Calculated properties

At the hybrid DFT (HSE06) level, a neutral Sb vacancy (site 3 of 4) in Al7As3Sb4 in R3m (42-atom cell) shows a calculated energy separation between the highest filled and lowest empty states of 0.000 eV.
According to MACE-MPA-0 (machine-learned potential), the (111) surface of L12 PuPd3 in Pm-3m (9.3 Å film) has a surface energy γ of 1.18 J/m2.
At the BLYP level, an Os-on-Ir substitution in skutterudite IrAs3 (sublattice concentration 1/8) (remark: doubtful: it includes the strain energy of another functional's geometry) shows an energy of substitution of 1.22 eV.
At the rVV10 level, Hf2Zr2VSe10 in C2/m shows an atomic volume of 24.8 Å³ per atom.
At the r²SCAN+SOC level, neutral antisite Zn on the Mg sublattice in MgAg5Zn2 in I4/mcm (32-atom cell, μ_i = μ_i(pure element)) (remark: doubtful: it includes the strain energy of another functional's geometry) shows a formation energy E_f of 0.28 eV.
At the PET-OMat-S (machine-learned potential) level, Au substituting for Li in Li3SrTa4O12 in Im-3 (1 in 6) shows an energy of substitution of 5.02 eV.
At the DFT (PBEsol) level, YNiZn3 in P21/m shows an a-axis lattice constant of 6.236 Å, a b-axis lattice constant of 4.023 Å, a lattice parameter c of 6.687 Å, a ρ of 6.986 g/cc, an average nearest-neighbor distance of 2.476 Å and a lattice angle β of the conventional cell of 103.1 deg.
At the DFT (r2SCAN) level, Co substituting for Al in NbRu2Al in Fm-3m (1 in 8) shows an a-axis lattice constant of 6.147 Å, an average distance from the dopant site to its 8 nearest neighbors of 2.682 Å and an atomic volume change ΔΩ/Ω_0 of -0.342 %.
At the DFT (PBEsol) level, L12 Fe3Ge shows a density of states N(E) averaged over approximately E_F ± 0.2 eV of 0.760 states/eV per atom, an average Fermi velocity of 2.350 10⁵ m/s, a spin polarisation near the Fermi level of -63.47 % and a largest atomic spin magnetic moment of 2.144 Bohr magnetons. As measured, it has an ordered moment of 2.2 μB (for Fe, magnetization and Mossbauer spectroscopy).
According to HSE06+D3, a 2D sheet of N2S3Cl2 in P21 (number of layers: 1) has an average electron effective mass of 0.79 m₀.
According to r²SCAN+D3(BJ), a 2D sheet of ordered PtS0.75Se1.25 in Pm (number of layers: 1) has a cleavage energy of 0.43 J/m2.
At the SG4 level, ordered Sn0.5Ge0.25Si0.25 in Ama2 (remark: doubtful: it includes the strain energy of another functional's geometry) shows an enthalpy of formation of 0.13 eV per atom.
At the DFT (PBEsol) level, Pt4NiAu in P4/mmm shows a lowest optical phonon frequency at Γ (imaginary shown as negative) of 55.55 cm^-1.
According to BEEF-vdW, Ag substituting for Cu in CuO in P42/mmc (1 in 16) has a density of states N(E) averaged over approximately E_F ± 0.4 eV of 0.553 states/eV per atom.
According to TPSS, Al2BP2As in P3m1 (remark: doubtful: it includes the strain energy of another functional's geometry) has an enthalpy of formation of -0.31 eV per atom.
At the r²SCAN+rVV10 level, Cs2SnBr4I2(1 0 1) surface in I4/mmm (12.8 Å slab) shows a calculated minimum direct energy gap of 1.284 eV. Experiment gives Cs2SnBr4I2 (alloy, Fm-3m) an optical gap of 1.63 eV (film, UV-vis-NIR absorption edge).